rhombohedral Mg₂Co₃Ga (space group R3̄m, #166), under biaxial strain of -1% in the (0001) plane by HSE06 (remark: doubtful) -> volume 14.9 Å³/atom
orthorhombic Sc₄Sb₃Se (space group Pmm2, #25) by HSE06 -> computed band gap 0.00 eV
orthorhombic SrTiSi₂O₇ (space group Cmcm, #63) by r2SCAN -> lattice constant a 5.352 Å, lattice constant b 14.46 Å, lattice constant c 7.083 Å, density 3.680 g/cm³, mean distance to the nearest neighbour 1.714 Å
La2PtCuC (space group P4/mmm), on the lattice of La2CoCuC by HSE06 -> density of states within about 0.2 eV of the Fermi level 0.587 states/eV per atom
monoclinic Sc₂TiNbO₇ (space group Cm, #8) by PET-OMat-S (machine-learned potential) -> shear modulus (Hill average) 44.62 GPa, Young's modulus (Hill average) 118.7 GPa, Poisson's ratio (Hill average) 0.330, longitudinal speed of sound in a polycrystal 6.887 km/s, transverse speed of sound in a polycrystal 3.466 km/s, elastic Debye temperature 480.9 K
Rb2K2Na4Se3S (space group I4mm) by r²SCAN+D4 (remark: doubtful: it includes the strain energy of another functional's geometry) -> energy of mixing from RbKNa2Se2 and RbKNa2S2 in the P4mm structure 3.658 meV/atom
NbS2 (space group P42/mnm), at 2.5 GPa by HSE06 (remark: without LO-TO splitting) -> highest zone-center phonon frequency 455 cm-1; vs observed: NbS2 (3-layer polytype, R3m) at ambient pressure: highest zone-centre phonon = 450 cm⁻¹ (Raman spectroscopy)
rhombohedral Mn₃Mg₂STe₄ (space group R3m, #160) by HSE06 (remark: not the ground state) -> largest spin moment on one atom 4.673 μB
tetragonal VTi₃C₄ (space group I4/mmm, #139) by PET-MAD-S 1.6 (machine-learned potential) -> shear modulus (Hill average) 168.4 GPa, Young's modulus (Hill average) 411.2 GPa, elastic constant C11 523.3 GPa, elastic constant C12 109.4 GPa, elastic constant C13 106.4 GPa, elastic constant C33 520.9 GPa
tetragonal Ca₄MgAg (space group P4/mmm, #123) by AM05 -> density of states within about 0.2 eV of the Fermi level 0.979 states/eV per atom
orthorhombic ordered LaAl₀.₅Ga₀.₅ (space group Amm2, #38) by PBEsol -> lowest optical phonon at the zone centre (negative if imaginary) 70.07 cm⁻¹
hexagonal TaNb₂N₃ (space group P6̄2c, #190) by OFR2 -> formation energy -1.40 eV/atom
monoclinic HfTiSe₂Te₂ (space group Pm, #6), under biaxial strain of +1.5% in the (100) plane by r²SCAN+D3(BJ) -> density of states within about 0.2 eV of the Fermi level 0.277 states/eV per atom, energy relative to the unstrained cell 4.105 meV/atom, mean in-plane stress, positive in tension 1.667 GPa
MgHgZn2Se4 (space group I-42m) by PBEsol (remark: doubtful) -> mean electronic relative permittivity 7.654, long-wavelength refractive index (mean over directions) 2.767
2H-WSe₂, ε_[0001] = -3%, uniaxial by rev-vdW-DF2 -> energy relative to the unstrained cell 3.612 meV/atom, uniaxial stress, positive in tension -1.931 GPa
rhombohedral Bi₃AsSe₆ (space group R3m, #160) by HSE06+D3(BJ) -> computed band gap 0.56 eV
NbAsP (space group C2/m), +1.2% shear strain between [001] and [010] by N12 -> computed band gap 0.00 eV
cubic CuBC₄N₄ (space group P4̄3m, #215), under biaxial strain of -0.8% in the (001) plane by PBEsol -> energy relative to the unstrained cell 0.167 meV/atom, mean in-plane stress, positive in tension -0.214 GPa
Nb10MnRe (space group I4/mmm) by PBEsol -> volume 16.6 Å³/atom
tetragonal Zr₂VSi₂ (space group P4/mbm, #127), in the Nb₂VSi₂ lattice by PBEsol -> resistivity from phonons at 300 K (in the basal plane) 12.97 μΩ cm, resistivity from phonons at 300 K (along c) 13.64 μΩ cm, electron-phonon coupling constant λ 0.150, electrons' mean free path at 300 K 13.12 nm
monoclinic KRbAl₂S₄ (space group Pm, #6) by SG4 -> formation energy -1.20 eV/atom
Ba2ZnO3 (space group Cmc21) by rigid-ion Morse (force field) (remark: doubtful) -> shear modulus (Hill average) 17.73 GPa, Young's modulus (Hill average) 48.15 GPa, Poisson's ratio (Hill average) 0.358, longitudinal speed of sound in a polycrystal 3.769 km/s, transverse speed of sound in a polycrystal 1.773 km/s, elastic Debye temperature 222.5 K
tetragonal Zn₃CoN (space group P4/mmm, #123) by r²SCAN+SOC -> density of states within about 0.2 eV of the Fermi level 0.255 states/eV per atom, largest spin moment on one atom 0.929 μB, largest orbital moment on one atom, in size 0.031 μB
L10 MnPd (space group P4/mmm, #123) by HSE06 (remark: not the ground state) -> density of states within about 0.2 eV of the Fermi level 0.338 states/eV per atom, spin polarisation near the Fermi level -18.27 %, largest spin moment on one atom 4.482 μB; vs observed: MnPd (CuAuI type, P4/mmm): ordered moment = 4.4 μB (for Mn, 298 K, neutron diffraction)
tetragonal Ti₃Zn₂Si (space group P4/mmm, #123) by r²SCAN+SOC -> density of states within about 0.2 eV of the Fermi level 0.819 states/eV per atom
cubic LiMgAs (space group F4̄3m, #216) by r2SCAN -> lattice constant a 6.157 Å, density 3.021 g/cm³, mean distance to the nearest neighbour 2.666 Å, mean distance from Mg to its 4 nearest neighbours 2.666 Å; vs observed: a = 6.22 Å (MgAgAs type)
GaBNP (space group P3m1), at 8 GPa by r2SCAN -> volume 11.3 Å³/atom
monoclinic Re₃Al₂Si₄ (space group C2, #5) by PBEsol -> lowest optical phonon at the zone centre (negative if imaginary) 112.0 cm⁻¹
tetragonal Ti₂V₂Au (space group I4/mmm, #139) by PBEsol -> resistivity times mean free path, ρλ (in the basal plane) 8.054 10⁻¹⁶ Ω m², resistivity times mean free path, ρλ (along c) 16.48 10⁻¹⁶ Ω m², Poisson's ratio (Hill average) 0.371, longitudinal speed of sound in a polycrystal 5.084 km/s, transverse speed of sound in a polycrystal 2.299 km/s, elastic Debye temperature 313.4 K
orthorhombic BaGa (space group Imma, #74) by r2SCAN -> computed band gap 0.00 eV
rhombohedral ordered AlSb₀.₇₅As₀.₂₅ (space group R3̄m, #166), at a pressure of 4.5 GPa by HSE06 -> computed band gap 0.00 eV
cubic LuPd₄In (space group F4̄3m, #216) by SevenNet-0 (machine-learned potential) (remark: without LO-TO splitting) -> highest zone-center phonon frequency 273 cm-1